Calculated properties

crystal & space group & case & measured & theory & remark & result \\
\hline
rhombohedral cesium cadmium phosphide (CsCd$_{4}$P$_{3}$) & R$\bar{3}$m & (11$\bar{2}$0) face, 6.5 Å thick film & - & DFT (r2SCAN) & - & CBM depth below vacuum 3.7 eV \\
rock-salt CsCl & - & (001) face, 10.3 Å thick film & bulk CsCl (Pm-3m): band gap = 8.2 eV & HSE06@PBE & - & calculated minimum direct energy gap 5.941 eV \\
orthorhombic RuGeS & Pmn2$_{1}$ & (100) face, 5.9 Å thick film & - & DFT (r2SCAN) & - & ionization potential (IP) 4.7 eV \\
Ga2TeSe & R3m & sheet, 2 layers & - & revPBE+D3(BJ) & - & CBM effective mass 0.15 m0 \\
HfSTe & - & tellurium-site bismuth in a sheet, dopant: Bi, 25% & - & DFT (LDA) & doubtful & vacuum work function 5.1 eV \\
tetragonal strontium sulfide (SrS$_{2}$) & I4/mcm & - & a = 6.095, c = 7.616 Å (cell quoted from ICSD entry 642) & DFT (r2SCAN) & - & unit cell dimension a 6.127 angstrom; cell length c 7.685 angstrom \\
face-centered cubic Ir & - & (110) face, 6.8 Å thick film & - & DFT (PBE) & - & surface energy γ 2.9 J/m^2 \\
Sn2CdSeTe2 & P3m1 & - & - & DFT (PBE) & - & N(E) within ~0.4 eV of E$_{F}$ 0.155 states/eV per atom \\